First-principles data

Crystal & Space group & Theory & Volume per atom [Å3/atom] & experiment \\
\hline
orthorhombic In3La2N5 & No. 36 & r2SCAN & 17.0 & - \\
triclinic In2CoCuSe5 & No. 1 & r2SCAN+rVV10 & 23.0 & - \\
monoclinic ZnCu2O4 & No. 13 & r2SCAN & 11.1 & - \\
FeN & P42/mmc & r2SCAN & 10.3 & FeN (F-43m): volume 9.99 Å³/atom (diffraction) \\
monoclinic GaZn2Sc & No. 8 & r2SCAN & 16.8 & - \\
trigonal FeZn2CuO4 & No. 164 & HSE06 & 11.8 & - \\
cubic Cu7LuO12 & No. 204 & r2SCAN+U & 9.4 & - \\
orthorhombic Cr2ScAs2 & No. 63 & r2SCAN+rVV10 & 17.1 & - \\